formula, space group, system, observed, functional, computed minimum direct band gap [eV]
Cd2SeSO8, Amm2, -0.8% biaxial strain in the (001) plane, -, HSE06@PBE, 4.170
BiAlO3, R3m, "+2.4% biaxial strain in the (0001) plane, other dimensions held", -, HSE06@PBE, 4.215
TiRuO3, Cc, -, -, r2SCAN, 1.026
2H-GaAs, -, -1.6% uniaxial strain along [1-100], unstrained GaAs (F-43m): band gap 1.5 eV (0 K), PBEsol, 0.342
Mg5S4Se, R3m, -, -, PBE, 2.653
HfZrO4, R-3m, -, -, r²SCANh, 5.104
SnPtS4, C2/m, "+2% biaxial strain in the (100) plane, other dimensions held", -, PBE0@PBE, 2.573
Cd4SeTe3, Pmm2, -4.5% biaxial strain in the (100) plane, -, HSE06@PBE, 1.079
SiGe, P3m1, "+2% biaxial strain in the (10-10) plane, other dimensions held", -, PBEsol0, 1.885
GaAl3As4, Amm2, -3% uniaxial strain along [100], "unstrained Ga0.25Al0.75As (alloy, F-43m): smallest direct gap 2.42 eV (300 K, Schottky barrier photoresponse)", HSE06@PBE, 1.795
KNaGa2Te4, I422, -, -, GW (G0W0@PBE), 1.448
InGa2N3, C222, -, -, PBE+D3, 0.741
Ge4S2SeTe, Pm, +2% uniaxial strain along [100], -, HSE06@PBE, 1.339
HfO2, Pca21, +2% biaxial strain in the (001) plane, "unstrained HfO2 (monoclinic, P21/c): smallest direct gap 5.61 eV (powder, 300 K, diffuse reflectance)", HSE06@PBE, 6.566
LaBiAl2O6, R32, -, -, HSE06, 3.974
Sr2GaTaO6, I4/m, +0.5% biaxial strain in the (001) plane, -, HSE06@PBE, 5.904
MgInAlO4, Imma, -0.75% biaxial strain in the (001) plane, -, r2SCAN, 3.451
delta-HAlO2, Pmn21, at 2.5 GPa, -, HSE06@PBE, 7.713
Al3PAs2, P3m1, -, -, AM05, 2.179
Al4PAsSb2, R3m, -, -, LDA, 0.564
ZnSiN2, P3m1, at 6 GPa, -, r²SCAN0, 3.027
In2AlAs2Sb, Imm2, -, -, HSE06, 0.795
BaCaTi2O6, I-42m, on the lattice of SrCaTi2O6, -, HSE06, 3.696
MgZnHf2O6, R3, on the lattice of MgZnGe2O6, -, PBE, 4.565
pyrochlore Bi2Sn2O7, Fd-3m, -, -, HSE06@PBE, 4.127
Hf2ZrSnO8, Pmm2, -, -, LDA, 2.296
Na5Cl3I2, C2/m, -0.5% biaxial strain in the (001) plane, -, HSE06@PBE, 4.417
AlTaO4, C2/m, -1% biaxial strain in the (001) plane, -, PBE, 4.415
Sc5Al3N8, C2/m, -, -, HSEsol, 1.548
Sc3AlN4, Pm-3m, -, -, HSE06, 1.472
AlB3N3P, P3m1, -, -, HSE06@PBE, 2.553
Sr2ScNbO6, P4/mmm, -, -, HSE06, 2.230